Computed values

HSE06 predicts that MgTi2CSn [P4/mmm, #123] has a theoretical band-gap energy of 0.0 eV.
HISS predicts that ZrWSe2Te2 [P3m1, #156] has a theoretical band-gap energy of 0.0 eV.
HSE06 gives Zn4SeSPo2 [I-4, #82] (+2% uniaxial strain along [110]) a theoretical band-gap energy of 1.2 eV.
LDA predicts that AISe (AgInSe2) [R-3m, #166] (+1.5% uniaxial strain along [1-100], other dimensions held) has a theoretical band-gap energy of 0.0 eV. Measurements on unstrained AgInSe2 (chalcopyrite, I-42d) find a band gap of 1.24 eV (300 K).
HSE06 predicts that zinc metatitanate (ZnTiO3) [P-1, #2] (+1% biaxial strain in the (001) plane) has a theoretical band-gap energy of 5.0 eV. Measurements on unstrained ZnTiO3 (R-3) find a band gap of 3.06 eV.
HSE06+D3 gives ordered SiTe0.5S1.5 [Cm, #8] a theoretical band-gap energy of 3.0 eV.
HSE06 gives Cs2PdF6 [P-3m1] (at 10 GPa) a theoretical band-gap energy of 4.3 eV.
HSE06 gives MgHg3S2Se2 [R3m, #160] (on the lattice of MgCd3S2Se2) a theoretical band-gap energy of 0.5 eV.
PBE0 gives CaS3 [Aea2] a theoretical band-gap energy of 2.6 eV.
r²SCAN+rVV10 gives SrInN [P4/nmm, #129] a theoretical band-gap energy of 0.0 eV.
HSE06+D3(BJ) predicts that In2Al4Se5S [Cm, #8] has a theoretical band-gap energy of 2.1 eV.
HSE06 predicts that PdInO2 [R-3m] has a theoretical band-gap energy of 0.0 eV.
LDA predicts that Pd3PtIn4 [Pm, #6] has a theoretical band-gap energy of 0.0 eV.
r²SCAN+D3(BJ)-ATM predicts that Cs2PoBrCl5 [I4mm] has a theoretical band-gap energy of 3.4 eV.
HISS gives chromium diboride (CrB2) [P63/mmc, #194] a theoretical band-gap energy of 0.0 eV. Experiment gives CrB2 (P6/mmm) a band gap of 0 eV (a metal, no gap).
HSE06 predicts that Cs2ZnCl5 [P4/mmm, #123] has a theoretical band-gap energy of 0.0 eV.
RS-DDH gives Cs2TaOBr4Cl [I4mm, #107] a theoretical band-gap energy of 4.5 eV.
GW (G₀W₀@r²SCAN) predicts that tetradymite-type Bi2Te2Se (+5.4% shear strain between [11-20] and [1-100]) has a theoretical band-gap energy of 0.5 eV. As measured, unstrained Bi2Te2Se (R-3m) has a band gap of 0.29 eV (maximum of Bi2Te3-Bi2Se3 alloy series, near this composition).
HSE03+SOC predicts that ZrWSi [Ima2, #46] has a theoretical band-gap energy of 0.0 eV.
SCAN gives WSeTe [C2/m, #12] (-3% biaxial strain in the (100) plane, other dimensions held) a theoretical band-gap energy of 0.0 eV.
HISS+SOC predicts that Ta4TiW5 [P4/mmm, #123] has a theoretical band-gap energy of 0.0 eV.
r²SCAN+D3(BJ) predicts that LaCuAs [P63/mmc, #194] (on the lattice of LaAgAs) has a theoretical band-gap energy of 0.0 eV.
HSE06 gives Hf2RhZn [P4/mmm, #123] a theoretical band-gap energy of 0.0 eV.
r2SCAN predicts that NaLaHfO4 [P4/nmm, #129] has a theoretical band-gap energy of 3.8 eV.
r²SCAN+D3(BJ)-ATM predicts that AgAlTe2 [R-3m] has a theoretical band-gap energy of 0.6 eV. In the lab, AgAlTe2 (I-42d) shows a band gap of 2.35 eV.
r2SCAN gives Cu2CaSiS4 [I-42m, #121] a theoretical band-gap energy of 2.1 eV.
mTASK gives strontium monoaluminate (SrAl2O4) [Fd-3m, #227] a theoretical band-gap energy of 6.1 eV. Measurements on SrAl2O4 (P21) find an optical gap of 6.5 eV (onset of fundamental absorption in VUV spectra).
PBEsol+SOC predicts that Sc2IrZn [Fm-3m] has a theoretical band-gap energy of 0.0 eV.
r2SCAN predicts that CuAlSO [P2/m, #10] has a theoretical band-gap energy of 0.8 eV.
DSH gives rock-salt baria a theoretical band-gap energy of 4.7 eV. Experiment gives it a band gap of 4.0 eV (rocksalt).
HSE06 predicts that Mg4SnS5 [Immm, #71] has a theoretical band-gap energy of 1.3 eV.
HSE06 predicts that ordered Sn0.125Si0.875 [P-4m2, #115] (+1.2% biaxial strain in the (001) plane) has a theoretical band-gap energy of 0.8 eV.